Formula & Symmetry & Case & Theory & Remark & Result & measured \\
\hline
CdAlSbSe & R3m, no. 160 & (11-20) surface plane, slab thickness = 19.5 Å & DFT-PBEsol & - & theoretical minimum vertical band gap 0.827 eV & - \\
MgIrO$_4$ & P2$_1$/c, no. 14 & - & DFT (LDA) & - & density of states N(E) averaged over approximately E$_F$ ± 0.4 eV 0.652 states/eV per atom & - \\
UPb$_2$TeO$_8$ & P2$_1$/c, no. 14 & - & DFT-PBEsol & - & length of lattice vector a 5.739 Å; cell length b 7.778 Å; c-axis length 7.936 Å & a = 5.742, b = 7.789, c = 7.928 Å (296 K, X-ray diffraction, on the paper's own axes) \\
TlMnSbI$_6$ & P312, no. 149 & (11-20) surface plane, slab thickness = 15.0 Å & DFT-HSE06 & - & ionization energy 6.61 eV & - \\
Y6AsS5 & C2/m & - & DFT-r2SCAN & - & enthalpy of formation -2.24 eV/atom & - \\
Ba$_3$ScTi$_2$O$_9$ & P-3m1, no. 164 & neutral titanium-site vacancy (VTi), calculated in a cell of 30 atoms & r2SCAN+D3(BJ)-ATM & - & density of states N(E) averaged over approximately E$_F$ ± 0.4 eV 0.116 states/eV per atom; near-E$_F$ spin polarization -41.58 %; total magnetization of the cell 6 Bohr magnetons; highest spin magnetic moment among all atomic sites 0.958 Bohr magnetons & - \\
FePd$_6$In & P4/mmm, no. 123 & indium-site cadmium (CdIn), substituted fraction x = 1/4 & MACE-MPA-0 (machine-learned potential) & - & ΔE$_{sub}$ 0.76 eV & - \\
Rb2PdN2O4Cl2 & Cmce & - & DFT-HSE06 & - & length of lattice vector a 15.24 Å; cell length b 7.799 Å; c-axis length 7.994 Å; D$_{calc}$ 3.079 g/cm^3; mean NN distance 1.835 Å; minimum distance between any two atoms 1.226 Å & a = 15.123, b = 7.75, c = 7.776 Å (diffraction, on the paper's own axes) \\
Sc$_5$Sb$_3$S & P6$_3$/mcm, no. 193 & - & DFT-HSE06 & - & c$_{33}$ 144.0 GPa; c$_{44}$ 49.39 GPa; VRH Poisson's ratio 0.235 & - \\
Zr3GaN & Cmcm & O substituting for N, 1 in 6 & DFT-PBEsol & - & ΔE$_{sub}$ -1.53 eV & - \\
Hf$_2$MnPd$_9$ & P4/mmm, no. 123 & neutral palladium-site vacancy (VPd) (site 3 of 4), calculated in a cell of 24 atoms & DFT-HSE06 & - & density of states N(E) averaged over approximately E$_F$ ± 0.4 eV 0.225 states/eV per atom; near-E$_F$ spin polarization 0.18 %; total magnetization of the cell 9.271 Bohr magnetons; highest spin magnetic moment among all atomic sites 4.551 Bohr magnetons & - \\
NiAs-type barium oxide & P6$_3$/mmc, no. 194 & barium-site rubidium (RbBa), substituted fraction x = 1/18 & PBEsol+D3(BJ) & - & total magnetization of the cell 0.926 Bohr magnetons; highest spin magnetic moment among all atomic sites 0.061 Bohr magnetons & - \\
Ga$_2$B$_3$N$_5$ & Cm, no. 8 & neutral gallium-site vacancy (VGa) (site 2 of 2), relative to the pure elements, supercell of 30 atoms & optB86b-vdW & doubtful: it includes the strain energy of another functional's geometry & formation energy 4.90 eV & - \\
Mg$_3$Se$_2$Te & Cc, no. 9 & - & DFT-r2SCAN & doubtful & hole effective mass m$_h$* harmonically averaged over directions 0.939 m₀ & - \\
tetragonal Ga4 Mn2 Y1 & I4/mmm & (101) facet, thickness t = 12.1 Å & DFT-PBEsol & - & surface formation energy 1.35 J m-2 & - \\
Zr$_2$VS$_4$Te$_2$ & - & tellurium-site chlorine (Cl$_{Te}$) (next to 2 V and 1 Zr) in a sheet, substituted fraction x = 1/6 & DFT-r2SCAN & doubtful & work function Φ 5.74 eV & - \\
FeAl$_2$B$_2$ & P4/mbm, no. 127 & neutral boron self-interstitial (B$_{i}$), calculated in a cell of 40 atoms & DFT-PBEsol & doubtful: the result may have an error that comes from the set-up or the analysis & maximum atomic displacement in the host lattice 1.549 Å & - \\
PrNiON & Pmmm & - & DFT-PBEsol & - & D$_{calc}$ 8.233 g/cm^3; mean NN distance 2.042 Å; mean separation ⟨d⟩ between oxygen and its 2 closest neighbors 1.913 Å; mean separation ⟨d⟩ between nitrogen and its 2 closest neighbors 1.889 Å & - \\
KV$_2$Br$_6$ & P-31m, no. 162 & - & DFT-PBEsol & - & net magnetic moment μ 0.56 μ_B/atom & - \\
PtZn$_3$ & I4/mmm, no. 139 & (100) surface plane, slab thickness = 5.6 Å & MACE-MPA-0 (machine-learned potential) & - & surface formation energy 1.18 J m-2 & - \\
NaLiZnO$_2$ & C2/m, no. 12 & (100) surface plane, slab thickness = 5.3 Å & DFT-r2SCAN & - & conduction band minimum below the vacuum level 1.60 eV & - \\
HfMn$_4$Ga & F-43m, no. 216 & neutral carbon at an interstitial site (C$_{i}$), calculated in a cell of 24 atoms & DFT-r2SCAN & doubtful & maximum atomic displacement in the host lattice 0.489 Å & - \\
LiH3O2 & C2/m & neutral H vacancy (site 1 of 2), 48-atom cell & rVV10 & - & total magnetization of the cell 1 Bohr magnetons & - \\
Mn$_2$Ga$_3$ & P4/m, no. 83 & gallium-site lead (PbGa) (next to 8 Ga and 4 Mn), substituted fraction x = 1/18 & r2SCAN+rVV10 & - & density of states N(E) averaged over approximately E$_F$ ± 0.4 eV 0.470 states/eV per atom; near-E$_F$ spin polarization -12.79 %; total magnetization of the cell 39.22 Bohr magnetons; highest spin magnetic moment among all atomic sites 3.591 Bohr magnetons & - \\
Sc$_6$ZnAl$_5$ & Cmmm, no. 65 & (010) surface plane, slab thickness = 14.2 Å & DFT-PBEsol & - & density of states N(E) averaged over approximately E$_F$ ± 0.2 eV 0.558 states/eV per atom & - \\
Nb$_4$W$_2$RuCu & R-3m, no. 166 & tungsten-site tantalum (TaW), substituted fraction x = 1/8 & optB88-vdW & - & density of states N(E) averaged over approximately E$_F$ ± 0.4 eV 0.621 states/eV per atom & - \\
SrTaIr & P4/nmm, no. 129 & neutral tantalum-site vacancy (VTa), calculated in a cell of 24 atoms & DFT-r2SCAN & - & density of states N(E) averaged over approximately E$_F$ ± 0.4 eV 0.767 states/eV per atom & - \\
Nb$_5$Te & Cmmm, no. 65 & (010) surface plane, slab thickness = 6.9 Å & r2SCAN+SOC & - & work function Φ 4.77 eV & - \\
K2HfTaO6 & Fm-3m & Rb substituting for K, 1 in 8 & optB88-vdW & doubtful: it includes the strain energy of another functional's geometry & ΔE$_{sub}$ 0.29 eV & - \\
Ga$_2$CrAlO$_6$ & R3, no. 146 & - & OFR2 & - & theoretical VBM–CBM gap 2.41 eV & - \\
Ca$_5$Ge$_3$ & I4/mcm, no. 140 & neutral germanium self-interstitial (Ge$_{i}$), Ge-rich environment, 32 atoms per supercell & optB88-vdW & doubtful: it includes the strain energy of another functional's geometry & formation energy 0.61 eV & - \\
MgRuO$_4$ & - & (001) slab, ~8 Å thick ({101} of the parent tetragonal lattice), outermost O replaced by S & PBEsol+DMFT & - & largest long-lived d-shell local moment in the paramagnetic state 1.377 Bohr magnetons; largest instantaneous d-shell magnetic moment 2.063 Bohr magnetons & - \\